3R-CuGaO₂, point defect Au_Ga, 25% Au doping; DFT-HSE06; calculated widest gap in the density of states around EF 1.730 eV; calculated E_LUMO − E_HOMO 1.730 eV; vs experimental value: undoped CuGaO2 (R-3m): band gap 2.55 eV (powder, optical absorption)
Y₃ScO₆ (yttrium scandium oxide) [R3̄, no. 148]; CAM-B3LYP; calculated widest gap in the density of states around EF 9.378 eV; calculated E_LUMO − E_HOMO 9.378 eV